DFT results

Measurements on ZnBaOS (Cmcm) find a volume of 19.47 Å³/atom (240 K, diffraction). At the AM05 level, ZnBaOS (Cmcm) shows a volume of 19.3 Å3/atom. According to PET-OMAD-S (machine-learned potential), Ga3Ca2Ge (Cm) has a volume of 20.6 Å3/atom. At the r²SCAN+SOC level, TaTi2InB (P4/mmm) shows a volume of 16.3 Å3/atom. According to r2SCAN, Ta3MgC (Pm-3m) has a volume of 16.1 Å3/atom.